- BiCa₂NaSn₂ (P4mm, #99), nonmagnetic calculation: r2SCAN meta-GGA heat of formation -0.6 eV atom⁻¹
- AgLuS₂ (R3m, #160): r2SCAN meta-GGA heat of formation -1.5 eV atom⁻¹
- MgMoO₄ (P-43m, #215): r2SCAN meta-GGA heat of formation -2.4 eV atom⁻¹ [measured: MgMoO4 (C2/m): formation enthalpy = -329.9 kcal/mol (298 K)]
- AlSc₂Si₃ (Amm2, #38): DFT (PBEsol) heat of formation -0.6 eV atom⁻¹
- B₂Nb₂Ti (P4/mbm, #127): DFT (PBE) heat of formation -0.7 eV atom⁻¹
- h-PRuZr: r2SCAN+rVV10 heat of formation -1.2 eV atom⁻¹
- AgNaSi (F-43m, #216): r2SCAN meta-GGA heat of formation 0.4 eV atom⁻¹
- CdF₆Pb₂ (P-3m1, #164): r2SCAN meta-GGA heat of formation -2.5 eV atom⁻¹
- K2Zn2O3 (P21/c): r2SCAN meta-GGA heat of formation -1.5 eV atom⁻¹
- Cl₂I₄MgZr₂ (P-3m1, #164): r2SCAN+rVV10 heat of formation -1.4 eV atom⁻¹
- CTi₆V (R3m, #160): r2SCAN meta-GGA heat of formation -0.2 eV atom⁻¹
- Bi₄Hg₃Pb (Im-3m, #229): DFT (PBE) heat of formation 0.1 eV atom⁻¹
- TlAgSe (Pnma): r2SCAN meta-GGA heat of formation -0.3 eV atom⁻¹ [measured: formation enthalpy = -74.3 kJ/mol, or -0.2567 eV/atom (298 K, EMF)]
- Br₃OP (R3m, #160): r2SCAN+rVV10 heat of formation -0.8 eV atom⁻¹ [measured: Br3OP (Pnma): formation enthalpy = -458.6 kJ/mol (298.15 K)]
- KGeBrCl2 (Pnma): r2SCAN meta-GGA heat of formation -1.4 eV atom⁻¹
- AgSr2YS4 (Cmmm): r2SCAN meta-GGA heat of formation -2.0 eV atom⁻¹